DFT results

compound	space group	case	measured	theory	remark	result
1T-HfS2	P-3m1, no. 164	at 4 GPa	-	HSE06+D3	-	mean atomic volume 20.4 Å3/atom
Hf2S2Se4Zr	C2, no. 5	-	-	BEEF-vdW	-	theoretical band gap 0.76 eV
Ta2Al3Si	Fmmm	-	-	r2SCAN meta-GGA	-	mean atomic volume 20.1 Å3/atom
MoPd8	I4/mmm	-	-	EAM (force field)	-	lowest zone-centre optic mode frequency (negative when imaginary) 103.6 1/cm
Mg2ScTaO6	R3	+1.5% biaxial strain in the (0001) plane, other dimensions held	-	r2SCAN meta-GGA	-	ε(0) 19.8
CsLi2RbSe2	P4mm, no. 99	-	-	GGA-PBEsol	-	mean atomic volume 27.1 Å3/atom
SSb2Se3	Cm, no. 8	-	-	HSE06+D3(BJ)	-	mean atomic volume 25.4 Å3/atom
HfNb2Mn3	P4/mmm	-	-	PET-OMat-S (machine-learned potential)	-	arithmetic mean of the Voigt and Reuss shear moduli 75.38 GPa; E_Hill 199.2 GPa; single-crystal elastic constant C11 349.9 GPa; single-crystal elastic constant C12 105.3 GPa; single-crystal elastic constant C13 103.6 GPa; single-crystal elastic constant C33 349.3 GPa
Ca3PCl3	Pm	on the lattice of Cd3PCl3	-	HSE06 hybrid DFT	-	theoretical minimum direct band gap 2.683 eV
CaCu2GeTi	I-4m2, no. 119	on the lattice of CaTiIr2Ge	-	optB88-vdW	-	average DOS within approximately ±0.2 eV of the Fermi level 0.594 states/eV per atom
C4SiTaTi6	P-6m2, no. 187	-	-	HSE06 hybrid DFT	-	theoretical band gap 0.00 eV
Cl4Fr2I2Mn	I4/mmm, no. 139	+0.5% biaxial strain in the (001) plane	-	HSEsol	-	maximum spin magnetic moment on a single atom 3.658 μB; energy difference ΔE with respect to the unstrained lattice -37.43 meV per atom; mean in-plane normal stress in the tension-positive convention 0.120 GPa
Br2CsI4In2Y	P1, no. 1	+2% uniaxial strain along [001]	-	GGA-PBEsol	-	cell length c 8.826 Å; mass per unit volume 4.161 g/cm3; average nearest-neighbor distance 3.039 Å; longest In–neighbour distance in the first coordination sphere 3.429 Å; mean ε_trans -0.618 %
GaLaRh	Amm2, no. 38	-	-	r2SCAN meta-GGA	-	electron-phonon coupling constant λ 0.882; conduction-electron mean free path at 300 K 2.925 nm
BaGa2GeMn	P4/mmm, no. 123	+1.2% biaxial strain in the (100) plane	-	r2SCAN meta-GGA	-	lowest zone-centre optic mode frequency (negative when imaginary) 99.13 1/cm
Al2CTi6	P4/mmm, no. 123	-	-	PET-MAD-S 1.6 (machine-learned potential)	without LO-TO splitting	highest Γ-point phonon frequency 710 1/cm
2H-YCuO2	P63/mmc	-	-	TM	-	mean atomic volume 15.3 Å3/atom
Al3As2Sb	P3m1, no. 156	-	-	GGA-PBEsol	-	E_form -0.29 eV per atom
NiAs-type AlP	P63/mmc	-	-	GFN1-xTB (tight binding)	without LO-TO splitting	highest Γ-point phonon frequency 270 1/cm
Cr3Ga	Fm-3m	-	Cr3Ga (Pm-3n): volume = 12.58 Å³/atom (diffraction)	r2SCAN meta-GGA	-	mean atomic volume 13.6 Å3/atom
half-Heusler ZrNiGe	F-43m	-1.5% biaxial strain in the (001) plane	-	SG4	-	theoretical minimum direct band gap 0.883 eV
Ca2Sn3Zn	P1, no. 1	-	-	GGA-PBEsol	-	unit cell dimension a 4.628 Å; unit cell dimension b 6.188 Å; cell length c 6.244 Å; mass per unit volume 5.489 g/cm3; average nearest-neighbor distance 2.901 Å; average nearest-neighbor distance around Zn (CN = 4) 2.749 Å
Cs2H6KRh	Fm-3m, no. 225	-	-	MACE-MPA-0 (machine-learned potential)	-	compression modulus 29 GPa
double perovskite Ba2ScNbO6	Fm-3m	-	-	HSE06+BSE	-	E_B of the lowest-lying direct exciton 0.655 eV; n(589 nm) with excitonic effects 2.257